| formula | symmetry | case | functional | result | experiment |
|---|---|---|---|---|---|
| F2O2Pd | P-1 | - | rev-vdW-DF2 | lattice parameter a 4.768 Å; lattice parameter b 5.450 Å; cell parameter along the c axis 5.688 Å; ρ 4.574 g/cm^3; mean nearest-neighbour distance 1.726 Å | - |
| Fe2Se4Sr | I4/m | +1.6% biaxial strain in the (001) plane | DFT-PBEsol | lattice parameter a 7.683 Å; cell parameter along the c axis 5.156 Å; ρ 5.622 g/cm^3; mean nearest-neighbour distance 2.389 Å; minimum first-shell distance around Se 2.241 Å; largest Se–ligand distance in the first coordination shell 2.241 Å | - |
| CrNi7 | P4/mmm | - | DFT-PBEsol | lattice parameter a 4.908 Å; cell parameter along the c axis 3.450 Å; ρ 9.248 g/cm^3; mean nearest-neighbour distance 2.434 Å | - |
| Ni2PdPtSi4 | P1 | - | DFT (r2SCAN) | lattice parameter a 3.451 Å; lattice parameter b 5.327 Å; cell parameter along the c axis 5.855 Å; ρ 8.195 g/cm^3; mean nearest-neighbour distance 2.329 Å | - |
| Mg5Se3Te3Zn | P3m1 | - | hybrid DFT (HSE06) | lattice parameter a 4.354 Å; cell parameter along the c axis 21.27 Å; ρ 3.835 g/cm^3; mean nearest-neighbour distance 2.603 Å; minimum first-shell distance around Zn 2.476 Å; largest Zn–ligand distance in the first coordination shell 2.672 Å | - |
| CV2W | Cmcm | +1% uniaxial strain along [100] | DFT (r2SCAN) | lattice parameter a 3.055 Å; lattice parameter b 8.648 Å; cell parameter along the c axis 6.872 Å; ρ 10.89 g/cm^3; mean nearest-neighbour distance 2.217 Å; minimum first-shell distance around V 2.160 Å | - |
| HgInAs | C2/m | +1.2% uniaxial strain along [001] | DFT-PBEsol | lattice parameter a 5.846 Å; lattice parameter b 5.715 Å; cell parameter along the c axis 8.977 Å; ρ 9.191 g/cm^3; mean nearest-neighbour distance 2.790 Å; minimum first-shell distance around As 2.601 Å | - |
| Pt6GaGe | I-42m | +0.8% biaxial strain in the (001) plane | DFT (r2SCAN) | lattice parameter a 5.559 Å; cell parameter along the c axis 7.869 Å; ρ 17.93 g/cm^3; mean nearest-neighbour distance 2.569 Å; minimum first-shell distance around Ge 2.489 Å; largest Ge–ligand distance in the first coordination shell 3.096 Å | - |
| Cs2NiH4 | I4/mmm | - | DFT-PBEsol | lattice parameter a 6.095 Å; cell parameter along the c axis 8.295 Å; ρ 3.541 g/cm^3; mean nearest-neighbour distance 1.963 Å | - |
| Co2Ti5 | C2/c | +2% uniaxial strain along [010] | DFT (r2SCAN) | lattice parameter a 13.53 Å; lattice parameter b 5.689 Å; cell parameter along the c axis 5.568 Å; ρ 5.543 g/cm^3; mean nearest-neighbour distance 2.332 Å; minimum first-shell distance around Co 2.305 Å | - |
| Al7CaMgSr | P-4m2 | at 6 GPa | DFT (r2SCAN) | lattice parameter a 4.252 Å; cell parameter along the c axis 22.43 Å; ρ 2.793 g/cm^3; mean nearest-neighbour distance 2.702 Å; minimum first-shell distance around Ca 3.237 Å; largest Ca–ligand distance in the first coordination shell 3.557 Å | - |
| Hf2Ni2AlAs | I-42d | -1% uniaxial strain along [001] | hybrid DFT (HSE06) | lattice parameter a 5.852 Å; cell parameter along the c axis 11.62 Å; ρ 9.614 g/cm^3; mean nearest-neighbour distance 2.521 Å; minimum first-shell distance around As 2.512 Å; largest As–ligand distance in the first coordination shell 2.512 Å | - |
| thiourea (CH4N2S) phase VI | Pnma | at 4 GPa | r2SCAN+D3(BJ) | lattice parameter a 6.531 Å; lattice parameter b 23.99 Å; cell parameter along the c axis 5.358 Å; ρ 1.807 g/cm^3; mean nearest-neighbour distance 1.139 Å; minimum first-shell distance around S 1.700 Å | - |
| CdMg3O7Zn3 | R3m | +2.4% biaxial strain in the (0001) plane | DFT (r2SCAN) | lattice parameter a 3.338 Å; cell parameter along the c axis 55.74 Å; ρ 4.569 g/cm^3; mean nearest-neighbour distance 1.988 Å; minimum first-shell distance around O 1.957 Å; largest O–ligand distance in the first coordination shell 2.227 Å | - |
| CrFeH | Pmma | +1.5% biaxial strain in the (100) plane | DFT (r2SCAN) | lattice parameter a 4.058 Å; lattice parameter b 2.619 Å; cell parameter along the c axis 4.430 Å; ρ 7.678 g/cm^3; mean nearest-neighbour distance 1.819 Å; minimum first-shell distance around Cr 1.872 Å | - |
| C5H10N2O7P2 | P-1 | at 4 GPa | HSE06+D3 | lattice parameter a 7.912 Å; lattice parameter b 7.958 Å; cell parameter along the c axis 8.212 Å; ρ 2.180 g/cm^3; mean nearest-neighbour distance 1.152 Å; minimum first-shell distance around C 1.073 Å | C5H10N2O7P2 (P-1): a = 8.422, b = 8.604, c = 8.182 Å (298 K, powder X-ray diffraction, on the paper's own axes) |
| Co4NiRu | P-6m2 | - | DFT-PBEsol | lattice parameter a 2.524 Å; cell parameter along the c axis 11.92 Å; ρ 9.981 g/cm^3; mean nearest-neighbour distance 2.436 Å | - |
| C9H5N | P-1 | at 0.5 GPa | r2SCAN+D3(BJ) | lattice parameter a 3.685 Å; lattice parameter b 8.656 Å; cell parameter along the c axis 10.13 Å; ρ 1.360 g/cm^3; mean nearest-neighbour distance 1.147 Å; minimum first-shell distance around N 1.336 Å | - |
| Mo3Te4 | R-3 | -2% uniaxial strain along [0001] | DFT (r2SCAN) | lattice parameter a 10.45 Å; cell parameter along the c axis 11.67 Å; ρ 7.203 g/cm^3; mean nearest-neighbour distance 2.714 Å; minimum first-shell distance around Te 2.745 Å; largest Te–ligand distance in the first coordination shell 2.888 Å | unstrained Mo3Te4 (R-3): a = 10.179, c = 11.674 Å (293 K, diffraction) |
| CdHgMgPbSe4 | I-4 | - | hybrid DFT (HSE06) | lattice parameter a 6.281 Å; cell parameter along the c axis 12.54 Å; ρ 5.777 g/cm^3; mean nearest-neighbour distance 2.659 Å; minimum first-shell distance around Se 2.594 Å; largest Se–ligand distance in the first coordination shell 2.936 Å | - |
| B2 CoAl | Pm-3m | - | DFT (r2SCAN) | lattice parameter a 2.823 Å; ρ 6.340 g/cm^3; mean nearest-neighbour distance 2.445 Å | a = 2.854 Å (β), density 6.04 g/cm³ |
| CoCrLi2O4 | C2/m | - | DFT-PBEsol | lattice parameter a 9.577 Å; lattice parameter b 2.827 Å; cell parameter along the c axis 4.914 Å; ρ 4.783 g/cm^3; mean nearest-neighbour distance 1.961 Å; cell angle beta (conventional cell) 99.79 degrees | - |
| TaNbNi2Si2 | Pmn21 | at 12 GPa | DFT (r2SCAN) | lattice parameter a 3.614 Å; lattice parameter b 6.097 Å; cell parameter along the c axis 6.917 Å; ρ 9.748 g/cm^3; mean nearest-neighbour distance 2.360 Å; minimum first-shell distance around Si 2.244 Å | - |
| Ag3AuBa2Ge4 | P-4m2 | at 6 GPa | DFT (r2SCAN) | lattice parameter a 4.497 Å; cell parameter along the c axis 10.56 Å; ρ 8.442 g/cm^3; mean nearest-neighbour distance 2.767 Å; minimum first-shell distance around Au 2.620 Å; largest Au–ligand distance in the first coordination shell 2.620 Å | - |
| Fe2GeO4 | Fd-3m | -2% biaxial strain in the (111) plane | DFT (r2SCAN) | lattice parameter a 8.358 Å; ρ 5.660 g/cm^3; mean nearest-neighbour distance 1.867 Å; minimum first-shell distance around Fe 2.099 Å; largest Fe–ligand distance in the first coordination shell 2.139 Å; strain perpendicular to the (111) plane 2.885 % | unstrained Fe2GeO4 (brunogeierite, Fd-3m): a = 8.409 Å, density 5.51 g/cm³ (calculated from X-ray cell) |
| FHMg | Pmn21 | - | hybrid DFT (HSE06) | lattice parameter a 3.025 Å; lattice parameter b 4.585 Å; cell parameter along the c axis 4.577 Å; ρ 2.318 g/cm^3; mean nearest-neighbour distance 1.963 Å | - |
| Co6FePt7 | C2/m | +1% biaxial strain in the (001) plane | DFT-PBEsol | lattice parameter a 8.334 Å; lattice parameter b 3.799 Å; cell parameter along the c axis 11.75 Å; ρ 16.03 g/cm^3; mean nearest-neighbour distance 2.610 Å; minimum first-shell distance around Co 2.607 Å | - |
| Al2CuNiRu2 | P4mm | at 5 GPa | DFT (r2SCAN) | lattice parameter a 2.935 Å; cell parameter along the c axis 17.13 Å; ρ 8.515 g/cm^3; mean nearest-neighbour distance 2.506 Å; minimum first-shell distance around Ni 2.445 Å; largest Ni–ligand distance in the first coordination shell 2.935 Å | - |
| HfPdSi | Pnma | - | DFT (r2SCAN) | lattice parameter a 6.563 Å; lattice parameter b 3.870 Å; cell parameter along the c axis 7.554 Å; ρ 10.84 g/cm^3; mean nearest-neighbour distance 2.561 Å; minimum first-shell distance around Pd 2.479 Å | a = 6.57, b = 3.874, c = 7.565 Å (diffraction, on the paper's own axes) |
| B2Ce3N3Ni2 | I4/mmm | +0.5% biaxial strain in the (001) plane | DFT (r2SCAN) | lattice parameter a 3.581 Å; cell parameter along the c axis 20.13 Å; ρ 7.736 g/cm^3; mean nearest-neighbour distance 2.015 Å; minimum first-shell distance around N 1.466 Å; largest N–ligand distance in the first coordination shell 2.564 Å | unstrained B2Ce3N3Ni2 (I4/mmm): a = 3.57, c = 20.25 Å (295 K, X-ray powder diffraction) |
| Cd2Al2Se3Te2 | P-3m1 | +1.5% biaxial strain in the (0001) plane | HSE06+D3 | lattice parameter a 4.173 Å; cell parameter along the c axis 16.63 Å; ρ 5.104 g/cm^3; mean nearest-neighbour distance 2.557 Å; minimum first-shell distance around Al 2.299 Å; largest Al–ligand distance in the first coordination shell 2.299 Å | - |
| Al3As4In3P2 | P3m1 | +0.75% biaxial strain in the (0001) plane | hybrid DFT (HSE06) | lattice parameter a 4.140 Å; cell parameter along the c axis 20.16 Å; ρ 4.369 g/cm^3; mean nearest-neighbour distance 2.487 Å; minimum first-shell distance around In 2.562 Å; largest In–ligand distance in the first coordination shell 2.640 Å | - |